First-principles data

| Compound | Symmetry | Case | expt. | Method | Remark | Result |
|---|---|---|---|---|---|---|
| CrPt2 | Cmmm | - | - | DFT-r2SCAN | - | largest atomic moment 3.12 μB; magnetisation 0.00 T; size of the spin polarisation at Fermi level 0.00 %; lead of parallel spins over the best other order -207 meV per magnetic atom |
| CdRh2O4 | Fd-3m | - | - | DFT-HSE06 | - | calculated least direct gap 2.77 eV |
| Ta2V3Os | P63/mmc | (10-10) surface | - | DFT-r2SCAN | - | surface energy 3.06 J/m² |
| Ga<sub>4</sub>O<sub>9</sub>V<sub>2</sub> | P-3c1, No. 165 | - | - | r²SCAN+U | - | calculated least direct gap 1.03 eV |
| g-C<sub>3</sub>N<sub>4</sub> | P-6m2, No. 187 | NSP calculation | C3N4 (cubic (c-C3N4), primitive): density = 2.62 g/cm³ (X-ray density, recovered to ambient, X-ray diffraction) | DFT-r2SCAN | - | density 2.39 g/cm³; cohesive energy 5.65 eV/atom |
| CuAuAl2O4 | P-6m2 | (10-11) surface | - | DFT-r2SCAN | may be polar | surface energy 1.46 J/m² |
| wolframite-type MoNiO<sub>4</sub> | - | - | MoNiO4 (C2/m): ordered moment = 1.62 μB (for Ni, 1.5 K, neutron powder diffraction) | DFT-HSE06 | - | largest atomic moment 1.71 μB; magnetisation 0.00 T; lead of parallel spins over the best other order -10 meV per magnetic atom |
| InRbTe | Cmcm, No. 63 | - | - | HSE06+D3 | - | calculated least direct gap 0.40 eV; calculated band gap with spin-orbit coupling 0.26 eV; density 4.95 g/cm³; energy above competing phases 19 meV/atom |
| α-Ga<sub>2</sub>O<sub>3</sub> | R-3c, No. 167 | - | - | the study of doping limits (r²SCAN, against HSE06's band edges) | - | n-type doping limit below the conduction-band bottom -0.33 eV; p-type doping limit above the valence-band top 1.12 eV |
| CdHg<sub>2</sub>STe<sub>2</sub> (310) surface | Cmc2<sub>1</sub>, No. 36 | - | - | r²SCAN+rVV10 | - | surface energy 0.28 J/m² |
| AuTi<sub>6</sub>Zn (111) surface | Fm-3m, No. 225 | slab: large | - | DFT-r2SCAN | - | adsorption energy of H by r2SCAN -1.33 eV; adsorption energy of O by r2SCAN -3.89 eV; adsorption energy of H less that of O by r2SCAN 2.56 eV |
| PdTi<sub>2</sub>V | P4/mmm, No. 123 | - | - | DFT-r2SCAN | - | bulk modulus 140 GPa |